Simulation summary

Within PBEsol, B2 CuSc [Pm-3m] is found to have a bulk modulus K of 98 GPa. MgGeAs₂ (magnesium germanium arsenide) [P3m1] was studied in SCAN, where its DOS within ~0.2 eV of EF equals 0.192 states/eV per atom and its avg. Fermi velocity vF equals 2.754 10⁵ m/s. Within PBEsol, NbCu₂Ir [P4/mmm] is found to have a heat of formation of -0.02 eV/atom. ordered Hf₀.₅Ti₀.₅N [P4/nmm] (superlattice with a 2 + 2 repeat) was studied in PBEsol, where its DOS within ~0.4 eV of EF equals 0.367 states/eV per atom, its Voigt–Reuss–Hill shear modulus equals 172.9 GPa, its polycrystalline Young's modulus (Hill) equals 428.7 GPa, its polycrystalline Poisson's ratio ν (Hill average) equals 0.239, its vL (polycrystal) equals 7.086 km s⁻¹ and its transverse sound velocity vt of the polycrystalline aggregate equals 4.147 km s⁻¹. ordered Sr₀.₅Ca₀.₅O [P4/mmm] was studied in LDA, where its atomic volume equals 14.8 Å^3/atom. Al₃PAsSb [Imm2] was studied in PET-OMAD-S (machine-learned potential), where its atomic volume equals 23.9 Å^3/atom. Within PBEsol, fluorite-type strontium chloride [Fm3̄m] is found to have an atomic volume of 27.5 Å^3/atom. In experiments on it, the volume is 28.30 Å³/atom (diffraction). Ti3InN4 [Pm-3m] was studied in LDA, where its calculated energy gap equals 0.00 eV. C [Fd-3m] (at 3 GPa) was studied in PBE (remark: without LO-TO splitting), where its ω_max(Γ) equals 1302 cm⁻¹. As measured, C (diamond, Fd-3m) at ambient pressure has a highest zone-centre phonon of 1333 cm⁻¹ (single crystal, confocal micro-Raman). hexagonal indium nitride (pressure: 1.5 GPa) was studied in r2SCAN, where its atomic volume equals 15.5 Å^3/atom. When InN (P63mc) at ambient pressure is measured, the volume is 15.39 Å³/atom (diffraction). HfTiC [Cmmm] was studied in PBEsol, where its room-temperature resistivity equals 24.7 μΩ-cm. PbTiO₃ (lead titanate) [P4mm] ((001) plane strained biaxially by +2%) was studied in PET-OMAD-S (machine-learned potential), where its atomic volume equals 12.6 Å^3/atom. Experiment gives unstrained PbTiO3 (P4mm) a volume of 12.67 Å³/atom (158 K, diffraction). hcp K [P63/mmc] was studied in PBE+D4 (remark: doubtful: the cell may not be fully relaxed), where its DOS within ~0.2 eV of EF equals 0.752 states/eV per atom, its avg. Fermi velocity vF equals 7.889 10⁵ m/s, its unscreened plasma energy averaged over polarisation directions equals 4.195 eV, its bare in-plane plasma frequency ωp,ab equals 4.197 eV, its c-axis Drude plasma frequency equals 4.192 eV and its ρ0λ averaged over transport directions equals 22.05 10⁻¹⁶ Ω m². In the lab, K (Im-3m) shows a plasma energy of 3.94 eV (from optical plasma edge, core polarisation neglected) and a plasma energy of 3.84 eV (300 K, extrapolated from infrared, Drude fit from infrared). In the lab, K (bcc, Im-3m) shows a plasma energy of 3.72 eV (optical). Within PBEsol, TiAgAl [I4mm] (in the unit cell of TiCuAl) is found to have a ρ0λ within the basal plane of 12.62 10⁻¹⁶ Ω m² and a c-axis resistivity–mean free path product of 12.83 10⁻¹⁶ Ω m². ZrSiC₂ [R3m] (+1.5% uniaxial strain parallel to [0001]) was studied in PBEsol, where its electron effective mass equals 0.49 mₑ. B11 TiAu [P4/nmm] was studied in PBEsol, where its atomic volume equals 16.4 Å^3/atom. Experimentally, TiAu (Pm-3m) has a volume of 17.23 Å³/atom (diffraction). TaWNb₂ [Fm3̄m] was studied in PBEsol, where its heat of formation equals -0.02 eV/atom. Within PBEsol, Cs₂SiF₆ (cesium hexafluorosilicate) [Fm3̄m] is found to have a polycrystalline Poisson's ratio ν (Hill average) of 0.332, a vL (polycrystal) of 2.664 km s⁻¹, a transverse sound velocity vt of the polycrystalline aggregate of 1.335 km s⁻¹ and a ΘD (elastic) of 166.6 K. Within r2SCAN, TaW₃ [Pm3̄m] (in the unit cell of TaCo₃) is found to have a calculated energy gap of 0.00 eV. Within PBE, AuPdIn [F-43m] is found to have a DOS within ~0.2 eV of EF of 0.433 states/eV per atom and an avg. Fermi velocity vF of 9.680 10⁵ m/s. Within MACE-MPA-0 (machine-learned potential), CoMoSi4 [P4/mmm] is found to have a heat of formation of -0.27 eV/atom. Within HSE06@PBE, B1 lithium fluoride is found to have a calculated energy gap of 11.44 eV. In experiments on it, the band gap is 14.0 eV. bcc tantalum was studied in PBEsol, where its electron-phonon coupling constant λ equals 0.943 and its mean free path le of conduction electrons at 300 K equals 3.702 nm. When Ta (Im-3m) is measured, the electron–phonon coupling constant is 0.68 (tunnelling). Within TPSS, Li2AuSn [F-43m] (at 4 GPa) is found to have a DOS within ~0.2 eV of EF of 0.240 states/eV per atom and an avg. Fermi velocity vF of 10.97 10⁵ m/s.